DFT results

According to r2SCAN+rVV10, CuAu-ordered silver indium selenide has a lowest optical phonon frequency at Γ (imaginary shown as negative) of 20.55 cm-1.

At the DFT (PBE) level, Si2VZr (R-3m) shows a crystal density of 4.908 g/cm^3, a ⟨dNN⟩ of 2.519 Å, a unit-cell parameter a of 3.800 Å, a unit-cell parameter c of 16.10 Å and an avg. NN distance at the V site (6 neighbors) of 2.459 Å.

At the PET-OMat-S (machine-learned potential) level, FeB-type lanthanum monosilicide shows a cell volume per atom of 25.6 Å³ per atom. As measured, it has a volume of 25.16 Å³/atom (diffraction).

According to HSE06@PBE, Mg4O7Te (F-43m) (-3.6% equibiaxial strain in (001), other strain components zero) has a computed band gap Eg of 2.88 eV.

At the DFT (PBEsol) level, GaO3Sc (Cm) shows a minimum first-shell coordination distance d_min of O of 1.864 Å and a longest O–neighbour distance in the first coordination sphere of 2.160 Å.

According to PW91, AgLiMg2 (Fm-3m) has a density of states N(E) averaged over approximately EF ± 0.2 eV of 0.344 states/eV per atom and an average vF of 10.35 10⁵ m/s.

At the PBE+D3(BJ) level, HfPtS4 (P2/m) (under uniaxial strain of +0.8% in the [001] direction) shows a cell volume per atom of 19.9 Å³ per atom.

According to DFT (r2SCAN), TiAg3 (Pm-3m) has a density of states N(E) averaged over approximately EF ± 0.2 eV of 0.952 states/eV per atom, an average vF of 3.424 10⁵ m/s, a spin polarization near the Fermi level of 48.13 % and a maximum atom-resolved spin moment of 1.282 μ_B.

According to DFT (PBEsol), iron monoboride (FeB) (Pnma) (under uniaxial strain of -3% in the [100] direction) has a density of states N(E) averaged over approximately EF ± 0.2 eV of 0.832 states/eV per atom, a spin polarization near the Fermi level of -80.38 %, a maximum atom-resolved spin moment of 1.112 μ_B and a strain-induced change in total energy of 4.323 meV atom⁻¹. Experimentally, unstrained FeB (Pnma) has an ordered moment of 1.1 μB (for Fe, 4 K, magnetisation).

According to DFT (PBEsol), B2FeNi (P21/m) (+1.5% [100] uniaxial strain, lateral dimensions fixed) has a strain-induced change in total energy of 2.636 meV atom⁻¹ and a longitudinal stress in uniaxial tension (+) or compression (−) of 7.178 GPa.

According to DFT (PBEsol), Hf2MgO5 (Cmcm) (biaxially strained by +0.5% in the (010) plane) has a unit-cell parameter a of 3.955 Å, a lattice parameter b of 10.21 Å, a unit-cell parameter c of 10.41 Å, a crystal density of 7.285 g/cm^3, a ⟨dNN⟩ of 2.010 Å and a minimum first-shell coordination distance d_min of Hf of 1.965 Å.

According to DFT (LDA), GePt2Si (Pmc21) (under uniaxial strain of -1.5% in the [010] direction) has a unit-cell parameter a of 3.639 Å, a lattice parameter b of 11.74 Å, a unit-cell parameter c of 5.672 Å, a crystal density of 13.46 g/cm^3, a ⟨dNN⟩ of 2.431 Å and a minimum first-shell coordination distance d_min of Si of 2.404 Å.

According to DFT (r2SCAN), Hf2CGe (Imm2) (remark: doubtful) has an avg. NN distance at the Ge site (2 neighbors) of 2.310 Å.

According to DFT (PBEsol), NbRbS3 (Amm2) (remark: doubtful) has a Hill-averaged shear modulus GH of 18.14 GPa, a modulus of elasticity (Hill average) of 47.67 GPa, a νH of 0.314, a polycrystalline longitudinal elastic wave velocity vl of 4.157 km/s, an isotropic aggregate VS of 2.164 km/s and a Debye temperature from elastic wave velocities of 251.5 K.

At the optB86b-vdW level, Mo2SSe3 (P3m1) shows a cell volume per atom of 19.8 Å³ per atom.

At the DFT (PBE) level, cubic perovskite cesium magnesium fluoride (+3% [111] uniaxial strain, lateral dimensions fixed) shows an effective mass of electrons of 0.44 m₀.

At the DFT (PBEsol) level, zinc-blende SnC (F-43m) (remark: doubtful) shows a mean electronic dielectric constant ε∞ of 10.26 and a zero-frequency electronic refractive index (directional average) of 3.204.

According to SevenNet-l3i5 (machine-learned potential), O6Pb2RuTa (Fm-3m) has a cell volume per atom of 13.2 Å³ per atom.

At the DFT (r2SCAN) level, As5In6P (Cm) shows a computed minimum direct band gap of 0.219 eV.

According to WC, Co3Ni4Ag (P2/m) has a density of states N(E) averaged over approximately EF ± 0.2 eV of 1.316 states/eV per atom, a spin polarization near the Fermi level of -75.09 % and a maximum atom-resolved spin moment of 1.790 μ_B.

According to HSE06@PBE, tantala (Ta2O5) (I4/mmm) (pressure: 2 GPa) has a computed band gap Eg of 3.50 eV. As measured, Ta2O5 (phase not stated) at ambient pressure has a band gap of 4.0 eV.

According to HSE06@PBE, GeHfIn2O7 (Cm) (biaxially strained by -3% in the (001) plane) has a computed band gap Eg of 4.25 eV.

At the DFT (PBE) level, HgAl5 (P2/m) shows an avg. NN distance at the Hg site (12 neighbors) of 2.988 Å.

At the MS2 level, Cr2MoSi6 (C222) (biaxially strained by +1% in the (010) plane) shows a computed band gap Eg of 0.64 eV.

According to hybrid DFT (HSE06), 3C-aluminum nitride has a computed band gap Eg of 4.57 eV. Measurements on it find a band gap of 5.34 eV (zinc blende, indirect).

According to PET-OMat-S (machine-learned potential), VNbC (P3m1) has a Hill-averaged shear modulus GH of 74.34 GPa, a modulus of elasticity (Hill average) of 199.0 GPa, a second-order elastic constant C11 of 371.9 GPa, a second-order elastic constant C12 of 121.6 GPa, a second-order elastic constant C13 of 126.0 GPa and a second-order elastic constant C33 of 357.5 GPa.

According to HSE06@PBE, AgCs2K3O2Te (P-4m2) has a computed band gap Eg of 2.57 eV.

At the DFT (r2SCAN) level, hexagonal GST (P-3m1) (under uniaxial strain of +1% in the [11-20] direction) shows a computed band gap Eg of 0.20 eV. As measured, unstrained Ge2Sb2Te5 (hexagonal, P-3m1) has an optical gap of 0.5 eV.

According to DFT (PBEsol), Mn4NiZn5 (Cmmm) (+3% equibiaxial strain in (001), other strain components zero) has a ⟨dNN⟩ of 2.549 Å, a minimum first-shell coordination distance d_min of Mn of 2.582 Å and a longest Mn–neighbour distance in the first coordination sphere of 3.122 Å.

At the hybrid DFT (HSE06) level, Na3As-type sodium antimonide (biaxially strained by +1.5% in the (0001) plane) shows a computed band gap Eg of 1.00 eV. When Na3Sb (hexagonal, Na3As type, P63/mmc) is measured, the band gap is 1.1 eV (n-type).

At the DFT (r2SCAN) level, BiMgRb (P4/nmm) (remark: doubtful) shows a reciprocal of the direction-averaged inverse hole effective mass of 0.447 m₀.

At the PET-OMAD-S (machine-learned potential) level, C2N2Ti3V (R-3m) (under uniaxial strain of +0.8% in the [0001] direction) shows a cell volume per atom of 9.3 Å³ per atom.